Simulation summary

We ran B3LYP on tetragonal barium peroxide and found that its high-frequency dielectric constant is 3.13. As measured, CeO2 (Fm-3m) has an electronic permittivity of 5.31 (single crystal, transmissivity and reflectivity). We ran PBE+D3 on ceria (cerium dioxide) and found that its high-frequency dielectric constant is 7.78. We ran DFT-HSE06 on scheelite-type BaWO4 (space group I41/a) and found that its high-frequency dielectric constant is 3.12. In experiments on BiSbTeSe2 (alloy, R-3m), the electronic permittivity is 35 (in the basal plane, infrared reflectance and interference fringes). We ran DFT-PBEsol on BiSbTeSe₂ (space group #160) and found that its high-frequency dielectric constant is 31.2. When Sr2Nb2O7 (space group Cmc21) is calculated with r2SCANh, the high-frequency dielectric constant is 4.15. When Be₃Al₂Si₆O₁₈ (beryllium aluminum silicate) (space group #192) is calculated with HSE06+D3, the high-frequency dielectric constant is 2.39. Experiment gives Bi2S3 (Pnma) an electronic permittivity of 10.9 (orthorhombic). We ran r2SCAN+rVV10 with independent particles and r2SCAN+rVV10's gap on bismuthinite (bismuth(III) sulfide) (r2SCAN+rVV10 optimized structure) and found that its high-frequency dielectric constant is 12.8. When RbMnF3 (Pm-3m) is measured, the electronic permittivity is 2.09 (single crystal, infrared reflectivity at room temperature). We ran BLYP on perovskite rubidium manganese trifluoride and found that its high-frequency dielectric constant is 2.62. When BN (F-43m) is measured, the electronic permittivity is 4.5 (zincblende). We ran r2SCAN+D3 on cubic boron nitride and found that its high-frequency dielectric constant is 4.45. Experiment gives MoSe2 (P63/mmc) an electronic permittivity of 17.1 (2H, in the basal plane, infrared reflectivity). We ran r2SCAN+rVV10 with independent particles and HSE06's gap on 2H-molybdenum diselenide (space group #194) (r2SCAN+rVV10 optimized structure) and found that its high-frequency dielectric constant is 13.0. In experiments on Y3Fe5O12 (Ia-3d), the electronic permittivity is 5 (garnet, approximate value). When Y3Fe5O12 (space group Ia-3d) is calculated with RPBE, the high-frequency dielectric constant is 8.44. When Li₂MoO₄ (dilithium molybdate) (space group #148) is calculated with RPBE, the high-frequency dielectric constant is 2.71. When CdSe (P63mc) is measured, the electronic permittivity is 6.1. We ran DFT-PBEsol on wurtzite cadmium selenide (space group #186) (r2SCAN+rVV10 optimized structure) (remark: on the structure from r²SCAN+rVV10) and found that its high-frequency dielectric constant is 7.94. We ran RPBE on K2CrO4 (space group Pnma) (remark: it relaxed far from the starting structure) and found that its high-frequency dielectric constant is 2.48. We ran DFT-PBE on BaGd2ZnO5 (space group Pnma) and found that its high-frequency dielectric constant is 4.81. When tetragonal scheelite BVO is calculated with PBE+U, the high-frequency dielectric constant is 6.91. When CoGa2O4 (space group Imma) is calculated with B3LYP, the high-frequency dielectric constant is 3.99. In the lab, NiO (Fm-3m) shows an electronic permittivity of 5.7 (298 K). When NiO (space group Fm-3m) (on the r2SCAN structure) is calculated with DFT-HSE06 (remark: on the structure from r²SCAN), the high-frequency dielectric constant is 5.12. We ran B3LYP on MgTe₂O₅ (space group #60) and found that its high-frequency dielectric constant is 3.80. As measured, TiO2 (P42/mnm) has an electronic permittivity of 6.34 (average over crystal directions). When rutile TiO2 (space group P42/mnm) (on the r2SCAN+rVV10 structure) is calculated with DFT-r2SCAN, the high-frequency dielectric constant is 7.00. In the lab, BiTeI (P3m1) shows an electronic permittivity of 19 (in the basal plane). We ran DFT-HSE06 on BiTeI (bismuth telluride iodide) (space group #156) and found that its high-frequency dielectric constant is 8.79. We ran r2SCAN0 on rock-salt calcium sulphide and found that its high-frequency dielectric constant is 4.22. Experiment gives MgS (Fm-3m) an electronic permittivity of 5.1 (rock salt). When rock-salt magnesium sulphide (space group #225) is calculated with r2SCAN0, the high-frequency dielectric constant is 4.66. We ran revPBE+D3 on double perovskite lanthanum magnesium titanate and found that its high-frequency dielectric constant is 5.19. We ran r2SCAN0 on thenardite (sodium sulphate) and found that its high-frequency dielectric constant is 2.11. Measurements on GeS (Pnma) find an electronic permittivity of 14.8 (along c). We ran r2SCAN0 on α-germanium monosulfide and found that its high-frequency dielectric constant is 7.99. When TbMnO3 (Pnma) is measured, the electronic permittivity is 5.37 (orthorhombic distorted perovskite, single crystal, along b, infrared reflectivity). When TbMnO3 (space group Pnma) is calculated with PBEsol+U (remark: on the crystal relaxed again in that, with a U of 3.9 eV on Mn), the high-frequency dielectric constant is 6.50. We ran r2SCANh on melilite-type Ca₂ZnSi₂O₇ and found that its high-frequency dielectric constant is 2.79. Measurements on EuTe (Fm-3m) find an electronic permittivity of 5.75. When rock-salt europium(II) telluride (space group #225) is calculated with B3LYP, the high-frequency dielectric constant is 5.98. We ran PBE0 on PrScO3 (space group Pnma) and found that its high-frequency dielectric constant is 4.25. When orthorhombic gadolinium scandate is calculated with HSE06+D3, the high-frequency dielectric constant is 4.22. We ran PBE+D3 on orthorhombic bismuth niobate and found that its high-frequency dielectric constant is 6.10.